Calculated properties

1. Sr2TiMoO6 [I4/m], +1% biaxial strain in the (110) plane: HSE06 largest local magnetic moment (spin contribution) 0.921 Bohr magnetons
2. PtSnSe<sub>4</sub> [C2/m, #12], -1.2% biaxial strain parallel to (100): PBE+D3(BJ) E<sub>strain</sub> 2.263 meV atom⁻¹, avg. in-plane stress (+ = tension) -1.397 GPa
3. TaFeBa<sub>2</sub>O<sub>6</sub> [P4/mmm, #123], [110] axis strained uniaxially by -4.5%: PBEsol (remark: not the ground state) mean atomic volume 12.9 Å^3/atom
4. alpha-quartz SiO2 [P3221]: PET-MAD-S 1.6 (machine-learned potential) (remark: without LO-TO splitting) highest phonon wavenumber at q = 0 (without LO–TO splitting) 1114 1/cm [experiment: highest zone-centre phonon = 1157 cm⁻¹ (1.5 K, infrared reflectivity fit)]
5. Ni<sub>3</sub>PdGe<sub>4</sub> [Pm, #6]: MACE-MPA-0 (machine-learned potential) Voigt–Reuss–Hill shear modulus 48.27 GPa, modulus of elasticity (Hill average) 127.7 GPa
6. PtSnTe<sub>4</sub>, nanosheet, +1.2% equibiaxial in-plane strain: HSE03 CBM depth below vacuum 4.90 eV
7. In2AlGaO6 [R3]: PBE+D3(BJ) average electron effective mass 0.22 m₀
8. GaBN<sub>2</sub> [P3m1, #156], -0.8% biaxial strain parallel to (0001): HSE06@PBE theoretical energy gap 4.34 eV
9. MoW<sub>2</sub>Si<sub>6</sub> [C222, #21], [100] axis strained uniaxially by +1.5%: PBEsol mean atomic volume 13.4 Å^3/atom
10. BaS [P6<sub>3</sub>/mmc, #194], initially NiAs-type: PBEsol E<sub>f</sub> -2.04 eV/atom [experiment: BaS (Fm-3m): formation enthalpy = -460 kJ/mol (298 K)]
11. NbHf<sub>2</sub>Y [Pmm2, #25]: PBE theoretical density 9.666 g/cm^3, average distance from each atom to its closest neighbor 3.072 angstrom, unit cell dimension a 3.180 angstrom, unit-cell parameter b 5.079 angstrom, length of lattice vector c 5.731 angstrom, mean Nb-site bond distance (CN = 12) 3.178 angstrom
12. MoP [Fm-3m, #225]: WC (remark: doubtful: it includes the strain energy of another functional's geometry) energy per atom referenced to the WC-type structure 685.3 meV atom⁻¹
13. Sr4BiNbO8 [C2/m]: SevenNet-l3i5 (machine-learned potential) lowest zone-centre optic mode frequency (negative when imaginary) -209.1 1/cm
14. InGaAsSb [R3m], +1% biaxial strain in the (0001) plane: PBE unit cell dimension a 4.431 angstrom, length of lattice vector c 21.37 angstrom, theoretical density 5.227 g/cm^3, average distance from each atom to its closest neighbor 2.599 angstrom, shortest center-to-vertex distance in the In coordination polyhedron 2.703 angstrom, first-shell In bond distance (max.) 2.873 angstrom
15. Li<sub>3</sub>PS<sub>4</sub> [I-42m, #121], uniaxial strain ∥ [110]: +2%, transverse dimensions constant: RPBE+D3 (remark: doubtful) orientationally averaged effective hole mass (harmonic average) 1.316 m₀
16. SnCd<sub>2</sub>S<sub>2</sub>Se [Imm2, #44]: PBE electronic density of states near the Fermi level (within about 0.2 eV) 0.136 states/eV per atom